First-principles data

Ca2Au2AsP (space group Cm)
functional: HSE
calculated energy band gap: 0.00 eV

Cu2Al2S2TeSe (space group P1)
functional: GGA-PBEsol
V/N: 20.8 Å^3/atom

CsCl-type CoTi, sheared by +6.75% between the [001] and [110] axes
functional: PET-OMat-S (machine-learned potential)
remark: without LO-TO splitting
highest optical phonon frequency at Γ: 240 cm^-1

CrNiF6 (space group R-3)
functional: MGGAC
net spin moment: 0.00 μB/atom

Ta2W5Nb (space group I4/mmm)
functional: PET-OMAD-S (machine-learned potential)
formation energy: -0.06 eV atom⁻¹

Li2O (space group P4_2/mnm)
functional: r²SCAN+D3(BJ)-ATM
remark: without LO-TO splitting
highest optical phonon frequency at Γ: 729 cm^-1
observed: Li2O (antifluorite, Fm-3m): highest zone-centre phonon 520 cm⁻¹ (powder, Raman spectroscopy)

Mo3TaSe7Te (space group P3m1), at a pressure of 4.5 GPa
functional: rVV10
remark: without LO-TO splitting
highest optical phonon frequency at Γ: 328 cm^-1

TaAgCu2 (space group P4/mmm)
functional: r²SCAN
formation energy: 0.14 eV atom⁻¹

AlB2-type Zn2Sc, (0001) plane strained biaxially by -2%
functional: GGA-PBEsol
density of states within about 0.2 eV of the Fermi energy: 0.670 states/eV per atom
average electron speed at the Fermi level: 4.736 10⁵ m/s
ΔE vs. the undeformed cell: 9.442 meV/atom
avg. in-plane stress (+ = tension): -4.496 GPa

AlTlBeSe4 (space group I-4)
functional: LDA
formation energy: -0.57 eV atom⁻¹

BiAgOTe (space group P4/nmm), sheared by +2.25% between the [001] and [110] axes
functional: GGA-PBEsol
ΔE vs. the undeformed cell: 1.137 meV/atom
shear stress: 0.796 GPa
density of states within about 0.2 eV of the Fermi energy: 0.056 states/eV per atom

Y2AsN (space group P4/mmm)
functional: r²SCAN
frequency of the highest optical mode at Γ in the computed cell: 287.0 cm^-1

Al2GaRuSc3Ge2 (space group Amm2)
functional: PET-OMat-S (machine-learned potential)
V/N: 17.7 Å^3/atom

BiCaF5 (space group C2/c)
functional: GGA-PBEsol
formation energy: -3.02 eV atom⁻¹

PdCsO6I (space group P312)
functional: MACE-MPA-0+D3(BJ) (machine-learned potential)
bulk elastic modulus: 37 GPa

ZrZnCuIn (space group F-43m)
functional: GGA-PBEsol
C44: 52.02 GPa
intraband plasma frequency ωp (isotropic average): 3.938 eV
directionally averaged resistivity–mean free path product: 18.10 10⁻¹⁶ Ω m²
Poisson's ratio (Voigt–Reuss–Hill average): 0.349
longitudinal wave velocity of the polycrystalline aggregate: 4.498 km/s
transverse wave speed cT in a polycrystalline solid: 2.167 km/s

AlNi2Sc (space group P6_3/mmc)
functional: r²SCAN
formation energy: -0.59 eV atom⁻¹

Ag2Au3Ni3 (space group Fmm2)
functional: HISS
remark: doubtful: the cell isn't fully relaxed
calculated energy band gap: 0.00 eV

Ga3Rh2CuSc3 (space group P-62m)
functional: r²SCAN
crystallographic density Dx: 6.914 g/cm3
average nearest-neighbor distance: 2.635 angstrom
length of lattice vector a: 7.227 angstrom
length of lattice vector c: 3.257 angstrom
mean distance d_avg of the 9 nearest atoms from the Cu site: 2.646 angstrom

Ag7CuGe (space group Imm2)
functional: r²SCAN
average distance between Ag and its 12 nearest neighbours: 2.872 angstrom

Ce3P4 (space group R-3m)
functional: GGA-PBEsol
remark: doubtful: the gap is so narrow that the bands may be crossed or inverted
calculated energy band gap: 0.11 eV

MnAu2Ga (space group Fm-3m), -1.2% uniaxial strain along [110]
functional: MACE-MPA-0 (machine-learned potential)
remark: without LO-TO splitting
highest optical phonon frequency at Γ: 154 cm^-1

CoYF6 (space group R-3)
functional: HSE
maximum local spin moment: 3.343 Bohr magnetons

ordered PbMgS1.5Se0.5 (space group R-3m)
functional: GGA-PBEsol
formation energy: -0.95 eV atom⁻¹